Calculated properties

According to PBEsol+D3(BJ), Al₂Pb in No. 164 has a N(E) within ~0.2 eV of E_F of 0.463 states/eV per atom and a mean Fermi speed of 12.28 10⁵ m/s.

At the GGA-PBEsol level, SiAl₂ in No. 164 (in the GaAl₂ lattice) shows a mean distance to the closest neighbouring atom of 2.826 Å and a mean distance between the silicon site and the 12 closest atoms of 2.837 Å.

At the GGA-PBEsol level, Ge₈SSe₃Te₄ in No. 12 shows a formation energy from the elements of -0.16 eV atom⁻¹.

According to AM05, CdCrMnO₄ in No. 15 (shear strain of +1.8% between the [100] and [010] directions) has a net magnetic moment μ of 0.00 Bohr magnetons per atom.

At the GW (G0W0 from PBE) level, AlAs (at 3 GPa) shows a calculated band gap of 1.98 eV. Experiment gives AlAs (F-43m) at ambient pressure a band gap of 2.16 eV.

At the MACE-MPA-0 (machine-learned potential) level, B₂AlP₃ in No. 156 shows a volume per atom of 14.3 Å3/atom.

According to GGA-PBE, Hf₅SiN₈ in No. 166 has a volume per atom of 12.5 Å3/atom.

At the HSE level, ordered InAs₀.₇₅P₀.₂₅ in No. 215 shows a calculated E_g (direct) of 0.387 eV.

At the GGA-PBE level, a sheet of ZrSeTe (on the lattice of MoSeTe) shows a mean distance to the closest neighbouring atom of 2.738 Å, a thickness d from the bottommost to the topmost atom of 3.917 Å and a mean distance between the zirconium site and the 6 closest atoms of 2.793 Å.

According to PBE+D3(BJ), SnBi₂Sb₂Te₇ in No. 164 (at 1.5 GPa) has a volume per atom of 31.2 Å3/atom.

At the r²SCAN level, ordered InAs₀.₅Sb₀.₅ in No. 115 (at 3 GPa) (remark: doubtful: the gap is so narrow that the bands may be crossed or inverted) shows a calculated E_g (direct) of 0.055 eV. Experiment gives InAs0.5Sb0.5 (alloy, zinc blende, F-43m) a band gap of 0.11 eV (film, 5 K, magneto-infrared transmission).

At the GFN1-xTB (tight binding) level, ordered InP₀.₃₇₅As₀.₆₂₅ in No. 6 (Pm-type order, 46% pairs of dissimilar atoms) shows a bulk modulus B_0 of 58 GPa.